RbUO3Br in P21/m by r²SCAN => volume per atom 22.5 A^3/atom
hexagonal Rb$_{2}$Cd$_{2}$SbP in P-6m2 by r²SCAN+rVV10 => volume per atom 33.1 A^3/atom
orthorhombic Nb$_{4}$Mo$_{11}$B$_{20}$ in Immm by r²SCAN => volume per atom 9.8 A^3/atom
orthorhombic Ce$_{2}$Co$_{3}$Si$_{5}$ in Ibam by r²SCAN => volume per atom 15.1 A^3/atom
orthorhombic NbNi$_{2}$Pd$_{3}$ in Cmmm by r²SCAN => volume per atom 13.8 A^3/atom
Rb3CeBi3S8 in No. 166 by r²SCAN+rVV10 => volume per atom 30.0 A^3/atom
orthorhombic MnFe$_{5}$Al$_{4}$ in Pmm2 by r²SCAN => volume per atom 12.8 A^3/atom
rhombohedral strontium zirconate in R-3c by r²SCAN => volume per atom 13.9 A^3/atom; vs observed: SrZrO3 (Pnma): volume 13.79 Å³/atom (diffraction)
rhombohedral Y$_{2}$PdTe in R3m by r²SCAN+rVV10 => volume per atom 27.0 A^3/atom
RbLiCeBr6 in P-31c by r²SCAN+rVV10 => volume per atom 35.9 A^3/atom
tetragonal CoNiGa$_{2}$ in P4/mmm by r²SCAN => volume per atom 11.8 A^3/atom
PrOs4P12 in Im-3 by r²SCAN => volume per atom 15.7 A^3/atom
triclinic C$_{14}$H$_{17}$N$_{3}$O$_{4}$S in P-1 by r²SCAN+rVV10 => volume per atom 9.2 A^3/atom
trigonal Cu$_{2}$Al in P-3m1 by r²SCAN => volume per atom 12.3 A^3/atom
TbFe2Al10 in No. 63 by r²SCAN => volume per atom 15.4 A^3/atom
orthorhombic Ba$_{2}$CdAsP in Cmc2$_{1}$ by r²SCAN+rVV10 => volume per atom 31.2 A^3/atom
Y2Pt3ZnSi4 in P-4m2 by r²SCAN => volume per atom 17.1 A^3/atom
rhombohedral lutetium oxybromide in R-3m by r²SCAN+rVV10 => volume per atom 19.6 A^3/atom; vs observed: LuOBr (P4/nmm): volume 19.73 Å³/atom (293 K, diffraction)
tetragonal MoPt$_{2}$Zn in P4/mmm by r²SCAN => volume per atom 14.7 A^3/atom
Zr2CrRh in P4/mmm by r²SCAN => volume per atom 17.5 A^3/atom
orthorhombic Y$_{2}$Ag in Pnma by r²SCAN => volume per atom 27.1 A^3/atom
orthorhombic CaPdGe$_{2}$ in Immm by r²SCAN => volume per atom 19.8 A^3/atom
LaCuO3 in P21/c by r²SCAN => volume per atom 15.0 A^3/atom; vs observed: LaCuO3 (P4/mmm): volume 11.59 Å³/atom (diffraction)
orthorhombic TiNb$_{2}$Ge$_{6}$ in C222 by r²SCAN => volume per atom 16.0 A^3/atom
Y2Ni3Ge in R-3m by r²SCAN => volume per atom 15.9 A^3/atom
orthorhombic RaMn$_{2}$O$_{3}$ in Immm by r²SCAN+U => volume per atom 14.8 A^3/atom
triclinic C$_{16}$H$_{13}$ClINO in P-1 by r²SCAN+rVV10 => volume per atom 10.9 A^3/atom
orthorhombic FeCo$_{2}$Pt$_{6}$ in Fmmm by r²SCAN => volume per atom 14.2 A^3/atom
orthorhombic LaPu$_{2}$N$_{4}$ in Cmc2$_{1}$ by r²SCAN => volume per atom 15.4 A^3/atom
cubic Sr$_{4}$CuTi$_{3}$O$_{12}$ in Im-3m by r²SCAN => volume per atom 11.8 A^3/atom
Y4RhIn12 in Im-3m by r²SCAN => volume per atom 23.9 A^3/atom
trigonal CaMn$_{2}$P$_{2}$ in P-3m1 by r²SCAN => volume per atom 19.4 A^3/atom